CdIn<sub>2</sub>SnO<sub>6</sub> (P-6m2) / r2SCAN meta-GGA / formation energy per atom -1.51 eV/atom
zincblende tin monocarbide / DFT-LDA / theoretical minimum direct band gap 0.970 eV
rhombohedral Cr2Se3 (R-3), +2.4% biaxial strain in the (0001) plane / DFT (PBE) / a-axis length 6.497 Å / c lattice constant 17.27 Å / density 5.381 g/cm3 / nearest-neighbor distance averaged over all atoms 2.549 Å / shortest Cr nearest-neighbour distance 2.545 Å / longest Cr–neighbour distance in the first coordination sphere 2.581 Å; vs expt.: unstrained Cr2Se3 (M (monoclinic, I2/m), C2/m): density 5.84 g/cm³ (X-ray density); unstrained Cr2Se3 (R-3): a = 6.25, c = 17.28 Å (diffraction)
Sn<sub>3</sub>P<sub>4</sub> (P6<sub>3</sub>/m) / DFT-LDA / Hill shear modulus 14.69 GPa / Young's modulus E in the Hill approximation 39.71 GPa / elastic stiffness coefficient c<sub>11</sub> 61.20 GPa / elastic stiffness coefficient c<sub>12</sub> 38.49 GPa / elastic stiffness coefficient c<sub>13</sub> 29.62 GPa / elastic stiffness coefficient c<sub>33</sub> 84.32 GPa
Cs2Ba2Cl3I3 (Pmmm) / DFT (PBE) / formation energy per atom -2.01 eV/atom
Li<sub>4</sub>Au<sub>2</sub>AgAl (R-3m) / r2SCAN meta-GGA / near-Fermi-level density of states (DOS, window half-width ≈ 0.2 eV) 0.303 states/eV per atom
Na2Ge2Se5 (Cmcm), -2.4% uniaxial strain along [010] / HSE06 hybrid DFT / theoretical E<sub>g</sub> 2.60 eV
potassium orthotungstate (C2/m), at 12 GPa / r2SCAN meta-GGA / hole effective mass m<sub>h</sub>* harmonically averaged over directions 3.559 m_e
MgCdZn<sub>2</sub>O<sub>4</sub> (Amm2) / DFT (PBEsol) / lowest optical phonon frequency at Γ (imaginary shown as negative) 40.98 1/cm
Sn2Ge2SeTe3 (Pm) / HSE06@PBE / theoretical minimum direct band gap 0.664 eV
Zr2RhGa (Pmmm) / WC / near-Fermi-level density of states (DOS, window half-width ≈ 0.2 eV) 0.891 states/eV per atom / average Fermi velocity 3.632 10⁵ m/s
IrPd<sub>2</sub>NiGe<sub>2</sub> (P-4m2), +0.8% strain applied along the [001] axis / DFT (PBE) / avg. transverse strain ε<sub>T</sub> -0.300 %